DFT results

## Y₂ScCuAg₂O₆ [C2]
GGA-PBEsol results
compression modulus: 126 GPa

## ScGa₃O₆ [P6̄m2]
GGA-PBEsol results
low-frequency dielectric constant: 44.5

## SrCO3 [R3m]
LDA results
calculated energy gap: 4.19 eV

## Cd₃ZnS₂Te₂ [R3m]
PET-OMAD-S (machine-learned potential) results
V/N: 27.7 Å³/atom

## CrPtPdCu [F222]
PBEsol+DMFT results
maximum dynamically screened moment of a d shell in the paramagnetic state: 3.723 μB
instantaneous d-shell moment (maximum over sites): 3.920 μB

## CaCu4P2 [R-3m]
HSE results
V/N: 15.1 Å³/atom

## CaZnSSe [Pmm2]
HSE results
calculated energy gap: 2.63 eV

## CdZnPb₂As₄ [I4̄], with the lattice vectors of CdZnPb₂Sb₄
r²SCAN results
mean nearest-neighbor separation: 2.755 angstrom
average distance from the As site to its 4 nearest neighbors: 2.830 angstrom

## Mo2PtNi [Pmm2]
r²SCAN results
mass per unit volume: 13.09 g/cc
mean nearest-neighbor separation: 2.674 angstrom
cell length a: 2.684 angstrom
length of lattice vector b: 4.357 angstrom
c-axis length: 4.834 angstrom
average distance from the Ni site to its 12 nearest neighbors: 2.707 angstrom

## Au₃BiSe₄ [C2/m], with the lattice vectors of Ag₃BiSe₄
GGA-PBEsol results
remark: without LO-TO splitting
highest Γ-point phonon frequency: 211 cm⁻¹

## GdSnO [P4/nmm]
r²SCAN results
elastic stiffness constant C13: 53.46 GPa
elastic stiffness constant C33: 112.6 GPa
elastic stiffness constant C44: 21.53 GPa
maximum atom-resolved spin moment: 6.918 μB
Poisson's ratio from the Hill-averaged bulk and shear moduli: 0.322
polycrystalline longitudinal sound velocity: 3.868 km/s

## beta′-molybdic oxide, -2% (001) biaxial strain
GGA-PBEsol results
V/N: 13.1 Å³/atom
expt.: unstrained MoO3 (P21/c): volume = 13.18 Å³/atom (diffraction)